Calculated properties

compound, symmetry, system, method, remark, theoretical band gap [eV], measured
PbMgSnSe3, Imm2, -, r2SCAN, -, 0.60, -
Cu2SiS3, Imm2, -2.25% biaxial strain in the (010) plane, HSE06, -, 1.40, unstrained Cu2SiS3 (Cc): band gap 2.56 eV (powder)
monoclinic Ga₈P₃As₄Sb, "Pm, No. 6", -, LDA, doubtful: the gap is so narrow that the bands may be crossed or inverted, 0.09, -
rhombohedral CdPbNa₂Cl₆, "R3, No. 146", "+1.5% [11̄00] uniaxial strain, lateral dimensions fixed", OFR2, -, 3.54, -